First-principles data

At the r2SCAN0 level, GaCl₃ (space group C2/m) shows an average volume per atom of 31.1 Å^3/atom. Experimentally, GaCl3 (C2/m) has a volume of 29.31 Å³/atom (diffraction).
At the r2SCAN level, CrOCl (space group Pmmn) shows a compression modulus of 37 GPa. In the lab, it shows a bulk modulus of 29 GPa (orthorhombic FeOCl-type layered ambient phase, single crystal, single-crystal x-ray diffraction in diamond anvil cell).
According to OFR2, Fe₂MnGa (space group Fm3̄m) has an average volume per atom of 11.1 Å^3/atom.
At the PBE+D3 level, fluorite CdF₂ (space group Fm3̄m) shows a second-order elastic constant C33 of 170 GPa, a second-order elastic constant C44 of 18.6 GPa and a second-order elastic constant C66 of 18.6 GPa. Measurements on it find a C44 of 21.8 GPa.